First-principles data

Formula & Symmetry & System & Functional & Remark & Result & lab value \\
\hline
monoclinic GaAl2As2P & Cm & - & DFT-PBE & - & a-axis lattice constant 13.27 Å; unit-cell parameter b 4.002 Å; c lattice constant 5.654 Å; crystal density 3.724 g cm⁻³; average nearest-neighbour interatomic distance 2.420 Å; angle β between the conventional lattice vectors a and c 115.2 deg & - \\
antiferrodistortive strontium titanium oxide & - & - & DFT-PBEsol & - & a-axis lattice constant 5.491 Å; c lattice constant 7.810 Å & a = 5.51, c = 7.798 Å (tetragonal, below 105 K) \\
BiBa3N & P63/mmc & Al substituting for Bi, 16.7% Al & DFT-PBEsol & - & a-axis lattice constant 7.598 Å; c lattice constant 6.651 Å; average distance from the impurity site to the 12 nearest atoms 3.933 Å; relative change in volume per atom 0.239 % & - \\
monoclinic GeSi2C2Sn & Cm & - & DFT-PBEsol & - & a-axis lattice constant 15.80 Å; unit-cell parameter b 3.558 Å; c lattice constant 6.558 Å; crystal density 4.971 g cm⁻³; average nearest-neighbour interatomic distance 2.022 Å; angle β between the conventional lattice vectors a and c 100.1 deg & - \\
orthorhombic AuCuSn8 & C222 & Li(Cu) defect, 1/4 substitution & DFT-PBE & - & a-axis lattice constant 6.484 Å; unit-cell parameter b 12.23 Å; c lattice constant 6.463 Å; average distance from the impurity site to the 8 nearest atoms 2.862 Å; relative change in volume per atom 0.273 % & - \\
monoclinic AlBN2 & Cm & - & PBE+D3(BJ) & - & a-axis lattice constant 9.361 Å; unit-cell parameter b 2.809 Å; c lattice constant 8.103 Å; angle β between the conventional lattice vectors a and c 115.4 deg & - \\
rhombohedral Bi2Te2Se & R-3m & - & PBE+D3(BJ) & - & a-axis lattice constant 4.297 Å; c lattice constant 29.75 Å; crystal density 7.874 g cm⁻³; average nearest-neighbour interatomic distance 3.058 Å; average interlayer spacing 9.918 Å & a = 4.28, c = 29.86 Å, density = 7.5 g/cm³ (kawazulite) \\
wurtzite CdS & P63mc & under -1.6% of biaxial strain in the (0001) plane & DFT-PBE & - & a-axis lattice constant 4.133 Å; c lattice constant 6.939 Å & unstrained CdS (hexagonal, P63mc): a = 4.136, c = 6.714 Å (300 K) \\
Nb & Im-3m & - & DFT (LDA) & - & a-axis lattice constant 3.249 Å & a = 3.3 Å (body-centred cubic, 300 K, X-ray diffraction) \\
trigonal TiTaAlC & P-3m1 & Zn(Al) defect, 1/8 substitution & DFT-PBEsol & - & a-axis lattice constant 3.055 Å; c lattice constant 13.75 Å; average distance from the impurity site to the 12 nearest atoms 2.954 Å; relative change in volume per atom 0.041 % & - \\
cubic Ba2AgSb & Fm-3m & - & DFT-PBEsol & - & a-axis lattice constant 8.179 Å; crystal density 6.123 g cm⁻³; average nearest-neighbour interatomic distance 3.541 Å; shortest interatomic distance 3.541 Å & - \\
TlAlF4 & I4/mcm & Zn substituting for Al, 1 in 4 & DFT-PBE & - & a-axis lattice constant 5.253 Å; c lattice constant 13.06 Å; average distance from the impurity site to the 6 nearest atoms 2.030 Å; relative change in volume per atom 3.030 % & - \\
half-Heusler TaRuSb & - & Mn(Ru) defect, 1/8 substitution & DFT-PBEsol & - & a-axis lattice constant 6.102 Å; average distance from the impurity site to the 8 nearest atoms 2.584 Å; relative change in volume per atom -1.036 % & - \\
cubic BZO & Pm-3m & Fe(Zr) defect, 1/8 substitution & DFT-PBEsol & - & a-axis lattice constant 4.150 Å; average distance from the impurity site to the 6 nearest atoms 1.999 Å; relative change in volume per atom -2.220 % & - \\
Se5S & P1 & - & rev-vdW-DF2 & doubtful & a-axis lattice constant 4.105 Å & - \\
CuCrBr4 & P2/m & - & rVV10 & - & a-axis lattice constant 5.988 Å; unit-cell parameter b 3.726 Å; c lattice constant 6.684 Å & - \\
rhombohedral InAl3O6 & R3 & Cd(Al) defect (site 2 of 3), 1/12 substitution & DFT-PBEsol & - & a-axis lattice constant 5.007 Å; c lattice constant 13.56 Å; average distance from the impurity site to the 6 nearest atoms 2.202 Å; relative change in volume per atom 3.616 % & - \\
Hf2ZrTi4N7 & I4mm & Cl substituting for N (site 5 of 7), 14.3% Cl & DFT-PBEsol & - & a-axis lattice constant 3.084 Å; c lattice constant 34.38 Å; average distance from the impurity site to the 6 nearest atoms 2.758 Å; relative change in volume per atom 12.52 % & - \\
AuBe5-type ZrNi5 & F-43m & Nb(Zr) defect, 1/4 substitution & DFT-PBE & - & a-axis lattice constant 6.676 Å; average distance from the impurity site to the 16 nearest atoms 2.763 Å; relative change in volume per atom -1.247 % & - \\
hexagonal CrNbS4 & P-6m2 & - & rVV10 & doubtful & a-axis lattice constant 3.240 Å; c lattice constant 12.16 Å & - \\
cubic spinel cadmium indate & - & - & DFT-PBE & - & a-axis lattice constant 9.304 Å & a = 9.166 Å (diffraction) \\
Ti2Mo2CN & I-4m2 & P substituting for N, 1 in 5 & DFT-PBEsol & - & a-axis lattice constant 4.261 Å; c lattice constant 8.499 Å; average distance from the impurity site to the 6 nearest atoms 2.302 Å; relative change in volume per atom 3.907 % & - \\
PtAu & P-6m2 & - & DFT-r2SCAN & - & a-axis lattice constant 2.803 Å; c lattice constant 4.829 Å; crystal density 19.81 g cm⁻³; average nearest-neighbour interatomic distance 2.803 Å; shortest interatomic distance 2.803 Å & - \\
C15 ZrV2 & Fd-3m & Ta substituting for V, 25% Ta & DFT-PBE & - & a-axis lattice constant 7.496 Å; average distance from the impurity site to the 6 nearest atoms 2.685 Å; relative change in volume per atom 5.842 % & - \\
Mg2Zn2S3Se & Cm & Ga substituting for Zn (site 2 of 2), under +1.6% of biaxial strain in the (10-10) plane (on the ordered crystal's own axes), 12.5% Ga & DFT-PBEsol & - & a-axis lattice constant 6.773 Å; unit-cell parameter b 3.984 Å; c lattice constant 13.16 Å; average distance from the impurity site to the 4 nearest atoms 2.469 Å; relative change in volume per atom 0.990 % & - \\
ScSbS2Te & - & 2D sheet & DFT-PBE & - & a-axis lattice constant 3.992 Å; unit-cell parameter b 6.910 Å; average nearest-neighbour interatomic distance 2.688 Å; out-of-plane distance between the outermost atoms 6.539 Å; mean bond length at the S site for 3-fold coordination 2.598 Å & - \\
trigonal TaMoSSe3 & P3m1 & Cl(Se) defect (site 1 of 3), 8.33% Cl-doped, under +1% (0001) epitaxial strain & PBE+D3(BJ) & - & a-axis lattice constant 3.354 Å; c lattice constant 12.50 Å; average distance from the impurity site to the 3 nearest atoms 2.576 Å; relative change in volume per atom 0.377 % & - \\
Mo & Im-3m & Pb substituting for Mo, 1.85% Pb & DFT-PBE & - & a-axis lattice constant 3.170 Å; average distance from the impurity site to the 8 nearest atoms 2.836 Å; relative change in volume per atom 0.786 % & - \\
InGaN2 & R3m & O substituting for N (next to 4 Ga), 25% O & DFT-PBE & - & a-axis lattice constant 3.461 Å; c lattice constant 33.56 Å; average distance from the impurity site to the 4 nearest atoms 2.090 Å; relative change in volume per atom 4.271 % & - \\
tetragonal BaMn2P2 & I4/mmm & - & DFT-PBEsol & - & a-axis lattice constant 3.751 Å; c lattice constant 12.61 Å; crystal density 5.788 g cm⁻³; average nearest-neighbour interatomic distance 2.451 Å; shortest interatomic distance 2.245 Å & - \\
chalcopyrite copper indium telluride & - & - & DFT-PBEsol & - & a-axis lattice constant 6.171 Å; c lattice constant 12.37 Å; crystal density 6.114 g cm⁻³; average nearest-neighbour interatomic distance 2.616 Å; shortest interatomic distance 2.552 Å & a = 6.16 Å (chalcopyrite, X-ray diffraction), density = 6.1 g/cm³ (chalcopyrite) \\
rhombohedral Cd4SSeTe2 & R3m & Br(Te) defect (site 2 of 2), 1/8 substitution & DFT-PBE & - & a-axis lattice constant 4.492 Å; c lattice constant 44.27 Å; average distance from the impurity site to the 4 nearest atoms 2.964 Å; relative change in volume per atom 0.884 % & - \\